DFT results

VWFe2Co8 (P-4m2, tetragonal) was studied in PBEsol (remark: doubtful), where its density of states N(E) averaged over approximately E_F ± 0.4 eV equals 1.297 states/eV per atom, its spin polarization P close to the Fermi level equals -49.46 % and its largest on-site spin moment equals 2.667 μB. Within GW (G0W0@HSE06), BaSrO4 (C2/m, monoclinic) (at 4 GPa) is found to have a reflectance (589 nm) of 8.464 %, a real refractive index (589 nm) of 1.821, an extinction coefficient κ (λ = 589 nm) of 0.000, a real refractive index (193 nm) of 2.099 and an extinction coefficient κ (λ = 193 nm) of 0.121. Within r²SCAN, MoFeGa (I4mm, tetragonal) (remark: doubtful) is found to have an elastic Debye temperature θ_D of 469.6 K. PtIrGeSi (Pm, monoclinic) was studied in r²SCAN, where its density of states N(E) averaged over approximately E_F ± 0.2 eV equals 0.139 states/eV per atom. Zn2Ge2PAs3 (C2) was studied in SevenNet-l3i5 (machine-learned potential), where its compression modulus equals 65 GPa. Within r²SCAN, Si3GeSn2 (P3m1) is found to have an a-axis lattice constant of 4.100 Å, a c of 20.63 Å, a density of 4.361 g/cm^3, a nearest-neighbor distance averaged over all atoms of 2.466 Å, a smallest first-neighbour distance of tin of 2.547 Å and a longest center-to-vertex distance in the Sn coordination polyhedron of 2.830 Å. MgCdSn4O6 (Pm) (-1% biaxial strain in the (001) plane) was studied in r²SCAN+D3(BJ), where its volume equals 17 Å³ per atom. Within PBEsol+DMFT, MnFe2Al (F-43m, cubic) (remark: not the ground state) is found to have a maximum PM-phase persistent d-shell moment of 2.300 μB and a maximum equal-time d-shell moment of 2.883 μB. C5H5ClIN (P2_1/m, monoclinic) was studied in HSE06+D3 (remark: doubtful), where its m_e* equals 2.83 m₀. Within PBEsol, Ni2PbGa2 (P6_3/mmc, hexagonal) is found to have a compression modulus of 109 GPa. ScNbNi4Al2 (P-6m2, hexagonal) was studied in r²SCAN, where its ΔH_f equals -0.5 eV atom⁻¹. Pu (I4/mmm, tetragonal) was studied in PBEsol+SOC, where its density of states N(E) averaged over approximately E_F ± 0.4 eV equals 3.141 states/eV per atom, its largest on-site spin moment equals 3.646 μB and its magnitude of the largest atomic orbital magnetic moment equals 1.250 μB. Within HSE06, ScAgV2O7 (C2, monoclinic) (-1.6% [100] uniaxial strain) is found to have a volume of 14 Å³ per atom. Within MACE-MPA-0 (machine-learned potential), Cd2Be3S5 (I-4m2, tetragonal) is found to have a C44 of 36.09 GPa, a Poisson's ratio (Voigt–Reuss–Hill average) of 0.298, an isotropic aggregate V_P of 5.478 km s⁻¹, a v_t (polycrystal) of 2.936 km s⁻¹ and an elastic Debye temperature θ_D of 369.9 K. σ-Ta2Al (P4_2/mnm, tetragonal) (biaxial ε_∥ = -2.4%, (001) plane) was studied in PBEsol, where its theoretical band gap equals 0.0 eV. In experiments on unstrained Ta2Al (P42/mnm), the band gap is 0 eV (metallic, no gap). Within PBEsol, Li7Ga (P-1, triclinic) is found to have a lowest zone-center optical phonon frequency (negative if imaginary) of 107.7 cm^-1. K2LiRhF6 (Fm-3m, cubic) was studied in HSE06, where its theoretical E_g^dir equals 4.496 eV and its median energy of optical transitions equals 15.54 eV. Within SevenNet-l3i5 (machine-learned potential), CdPb2ZnO4 (Imm2, orthorhombic) (at 2.5 GPa) is found to have a volume of 18 Å³ per atom. MgMnCl4 (P2/m, monoclinic) was studied in PBEsol, where its theoretical band gap equals 1.7 eV. C8H6N2O2Te4 (P-1) (-2% biaxial strain in the (010) plane) was studied in HSE06+D3(BJ), where its volume equals 14 Å³ per atom. Within HSE06, B20 PtAl (+1.5% [110] uniaxial strain) is found to have a theoretical band gap of 0.0 eV. In the lab, unstrained PtAl (cubic chiral B20 (FeSi type), P213) shows a band gap of 0 eV (metallic, no gap). Within LDA, In2AlN3 (I4/mmm) is found to have a volume of 11 Å³ per atom. Within PBEsol+SOC, Fe3Pd5 (Cmmm, orthorhombic) (NM calculation) (remark: doubtful: it includes the strain energy of another functional's geometry) is found to have a ΔE relative to the FM-initialized calculation of 834.4 meV per Fe atom. Within PBEsol, VMo4Sn (Cmmm, orthorhombic) (at 6 GPa) is found to have a density of states N(E) averaged over approximately E_F ± 0.2 eV of 0.979 states/eV per atom. Within r²SCAN, Sr4MgTe5 (I4/mmm) is found to have a volume of 36 Å³ per atom. MnNi5 (P-62m, hexagonal) was studied in BLYP+SOC, where its theoretical band gap equals 0.0 eV. Within r²SCAN+SOC, HfPt3 (Pm-3m, cubic) (at the lattice parameters of CrPt3) is found to have a density of states N(E) averaged over approximately E_F ± 0.2 eV of 0.053 states/eV per atom. Mg14Si5O24 (Pbam) was studied in HISS, where its theoretical band gap equals 7.9 eV. RbTiBr3 (P63/mmc) (-1.6% biaxial strain in the (11-20) plane) was studied in PBEsol, where its a-axis lattice constant equals 7.498 Å, its c equals 5.683 Å, its density equals 4.413 g/cm^3, its nearest-neighbor distance averaged over all atoms equals 2.807 Å, its smallest first-neighbour distance of rubidium equals 3.541 Å and its longest center-to-vertex distance in the Rb coordination polyhedron equals 3.833 Å. Measurements on unstrained RbTiBr3 (P63/mmc) find a = 7.527, c = 6.316 Å (experimental cell quoted from ICSD 154257). Within PBEsol, HfCr2TiN2 (Pm, monoclinic) (sheared by +2.25% between the [100] and [010] axes) is found to have a density of states N(E) averaged over approximately E_F ± 0.2 eV of 0.685 states/eV per atom, a spin polarization P close to the Fermi level of -10.62 %, a largest on-site spin moment of 0.648 μB, a strain-induced change in total energy of 2.271 meV per atom and a σ_shear of 2.885 GPa. AuSnBi (Fddd, orthorhombic) was studied in PBEsol, where its a-axis lattice constant equals 5.741 Å, its length of lattice vector b equals 9.581 Å, its c equals 21.38 Å, its density equals 11.86 g/cm^3 and its nearest-neighbor distance averaged over all atoms equals 2.948 Å. Within HSE06, H4FeO2Br2 (C2/m, monoclinic) (up-down-up-down spin configuration) (remark: doubtful: the run may have ended in a false, metastable or unconverged electronic or spin state) is found to have a largest on-site spin moment of 3.642 μB.